DFT results

According to r²SCAN+U+rVV10, Tl2MnBr3F in Immm has an atomic volume of 27.1 A^3/atom.

According to r²SCAN, U2CoC2H in Immm has an atomic volume of 12.5 A^3/atom.

According to r²SCAN, Na4MgGe2Se6 in C2 has an atomic volume of 24.3 A^3/atom.

At the r²SCAN level, Ac2MnSnS6 in P21/c shows an atomic volume of 23.8 A^3/atom.

According to r²SCAN, SrCaCuS3 in Cmcm has an atomic volume of 22.6 A^3/atom.

At the r²SCAN level, La5Si4 in P41212 shows an atomic volume of 28.4 A^3/atom. Measurements on it find a volume of 27.78 Å³/atom (diffraction).

At the r²SCAN+U+rVV10 level, Na2BaMnCl8 in P2/m shows an atomic volume of 24.9 A^3/atom.

At the r²SCAN+rVV10 level, Na2CeSc2Se6 in C2/m shows an atomic volume of 25.6 A^3/atom.

At the r²SCAN+rVV10 level, La2YZrO in P4/mmm shows an atomic volume of 25.0 A^3/atom.

According to r²SCAN+rVV10, Sr8As5H in I-4 has an atomic volume of 29.5 A^3/atom.

According to r²SCAN, Sr5(PO4)3(OH) in P63 has an atomic volume of 13.7 A^3/atom.

According to r²SCAN, LiSrTa2O6(OH) in Ama2 has an atomic volume of 12.0 A^3/atom.